Calculated properties

r²SCAN run on GdCdGa in P63/mmc, on the lattice of GdZnGa finished: computed band gap = 0.00 eV
rMS-RPBEl run on Zn2Mg2TeS3 in No. 8 (remark: doubtful: it includes the strain energy of another functional's geometry) finished: formation energy = -0.95 eV per atom
PBEsol run on CuNiSbS3 in P212121, +1% biaxial strain in the (001) plane, other dimensions held (remark: doubtful: the gap is so narrow that the bands may be inverted) finished: hole mass (harmonic mean over directions) = 0.624 m_e
r²SCAN run on Ga4Al3NSb6 in R3m finished: density of states within about 0.4 eV of the Fermi level = 0.077 states/eV per atom
MACE-MPA-0 (machine-learned potential) run on AlCuMg2Te4 in No. 121 finished: lowest optical phonon at the zone centre (negative if imaginary) = 52.31 cm⁻¹
PET-OMAD-S (machine-learned potential) run on Cu3Ag5 in No. 107 finished: shear modulus (Hill average) = 39.79 GPa, Young's modulus (Hill average) = 108.0 GPa, elastic constant C11 = 162.1 GPa, elastic constant C12 = 108.6 GPa, elastic constant C13 = 111.8 GPa, elastic constant C33 = 150.1 GPa
RPA@r2SCAN run on 1T-NbSe2 in P-3m1 finished: energy relative to the trigonal prismatic (2H) structure = 36.84 meV/atom
r²SCAN run on MoYN2 in No. 166 finished: volume = 11.8 Å³ per atom
r²SCAN run on post-aragonite SrCO3 finished: volume = 11.7 Å³ per atom; vs experimental value: SrCO3 (Pnma): volume = 12.76 Å³/atom (diffraction)
PBEsol run on Li2Na2KRb3Te4 in No. 42 finished: computed band gap = 2.12 eV
PET-MAD-S 1.6 (machine-learned potential) run on InB2NSb2 in P3m1 finished: elastic constant C44 = 32.98 GPa, Poisson's ratio (Hill average) = 0.262, longitudinal speed of sound in a polycrystal = 5.165 km/s, transverse speed of sound in a polycrystal = 2.932 km/s, elastic Debye temperature = 373.3 K
PBEsol run on CeSeF in No. 194, at the lattice parameters of CeSF finished: spin polarisation near the Fermi level = 92.69 %, largest spin moment on one atom = 0.829 μB
rVV10 run on benzene I (C6H6), +2.25% biaxial strain in (010), no Poisson relaxation (remark: doubtful: the cell isn't fully relaxed) finished: hole mass (harmonic mean over directions) = 2.483 m_e, energy relative to the unstrained cell = 0.625 meV/atom, mean in-plane stress, positive in tension = 0.435 GPa
PBEsol run on NbLu3O7 in No. 63, at the lattice parameters of La3NbO7 finished: hole mass (harmonic mean over directions) = 1.812 m_e
PBEsol run on Ni4EuSb2 in No. 136 finished: formation energy = -0.39 eV per atom
r²SCAN run on ZnNiPtTi in No. 119 finished: computed band gap = 0.00 eV